DFT results

formula  space group  case  functional  remark  result  experimental value
2H delafossite CuCrO2  -  ε_biax = -0.75% in the (0001) plane  TM  -  largest spin moment on one atom 2.809 μB  unstrained CuCrO2 (R-3m): ordered moment 2.8 μB (single crystal, for Cr, 5 K, neutron diffraction)
BaTaCoO6  P312  up-up-down spin configuration  DFT-PBEsol  -  largest spin moment on one atom 1.226 μB; energy relative to the parallel start 64.34 meV per Co atom; density of states within about 0.4 eV of the Fermi level 0.472 states/eV per atom; spin polarisation near the Fermi level -25.12 %  -
trirutile CuTa2O6  -  -1.5% [110] uniaxial strain  DFT-r2SCAN  -  largest spin moment on one atom 0.735 μB; energy relative to the unstrained cell 0.110 meV/atom; uniaxial stress, positive in tension 1.137 GPa  -
Pb2V3O8  C2/m  -  DFT-r2SCAN  -  largest spin moment on one atom 1.072 μB  -
Hf2SnV2S10  P-3m1  -  DFT-r2SCAN  -  largest spin moment on one atom 1.348 μB  -
Pr2O2S  P-3m1  ε_biax = +0.5% in the (11-20) plane  DFT-r2SCAN  -  largest spin moment on one atom 1.834 μB  -
CrMn2I6  C2/m  ε_biax = -0.5% in the (001) plane  r2SCAN+rVV10  -  largest spin moment on one atom 4.476 μB; energy relative to the unstrained cell 0.370 meV/atom; mean in-plane stress, positive in tension -0.322 GPa  -
EuFCl  P4/nmm  +2% [001] uniaxial strain  PBEsol+D3(BJ)  -  largest spin moment on one atom 6.994 μB  -
CuSiO3  Pmma  -2.4% biaxial strain parallel to (001), zero out-of-plane strain  HSE06+D3(BJ)  not the ground state  largest spin moment on one atom 0.748 μB  -
FeNbGe2  Pmmn  magnetic configuration: parallel  OFR2  -  largest spin moment on one atom 2.572 μB  -
K2Ta4V2O13  C2/m  -  PBE+U  -  largest spin moment on one atom 2.620 μB  -
SrLaVO4  I4mm  -  HISS  -  largest spin moment on one atom 1.602 μB  -
UCuSb  P6_3/mmc  -  PBEsol+SOC  -  largest spin moment on one atom 2.006 μB; largest orbital moment on one atom, in size 0.968 μB  -
GdTe2  P4/nmm  +2% [001] uniaxial strain  PBEsol+SOC  -  largest spin moment on one atom 6.660 μB; largest orbital moment on one atom, in size 0.202 μB  -
Sr2RuAlO6  Fm-3m  -  DFT-HSE06  not the ground state  largest spin moment on one atom 2.065 μB  -
K2AgMnBr6  C2/m  magnetic ordering: ferromagnetic  DFT-PBEsol  -  largest spin moment on one atom 3.823 μB  -
AgMnInTe3  Cm  120° spiral magnetic order  B3LYP  -  largest spin moment on one atom 4.299 μB; energy relative to the parallel start -51.51 meV per Mn atom  -
Mn3CdO4  R-3m  -  DFT-PBEsol  -  largest spin moment on one atom 4.072 μB  -
FeBr3  R-3  -  r2SCAN+rVV10+SOC  -  largest spin moment on one atom 3.880 μB; largest orbital moment on one atom, in size 0.063 μB  ordered moment 4.9 μB (single crystal, for Fe, 4.8 K, single-crystal neutron diffraction)
UNCl  P4/nmm  +3% [001] uniaxial strain  optB86b-vdW+U+SOC  -  largest spin moment on one atom 1.457 μB; largest orbital moment on one atom, in size 1.607 μB  -
Hf6MnAsP  P-6  magnetic ordering: ferromagnetic  DFT-HSE06  doubtful  largest spin moment on one atom 2.907 μB  -
Co2PdGeSi2  P4/mmm  -  PBEsol+SOC  -  largest spin moment on one atom 0.510 μB; largest orbital moment on one atom, in size 0.023 μB  -
Hf2SnV2Se10  P-3m1  -  HSEsol  -  largest spin moment on one atom 1.432 μB  -
Cu2MnGeS4  I-42m  ε_biax = +2% in the (001) plane  SCAN  -  largest spin moment on one atom 4.341 μB; energy relative to the unstrained cell 4.068 meV/atom; mean in-plane stress, positive in tension 1.927 GPa  unstrained Cu2MnGeS4 (Pmn21): ordered moment 4.3 μB (for Mn, neutron diffraction)